Calculated properties

- simple cubic Sb, optimized from Pm-3m input geometry: vdW-DF bulk elastic modulus 45 GPa; vs experiment: Sb (R-3m): bulk modulus = 39.7 GPa (298 K, high-pressure X-ray diffraction)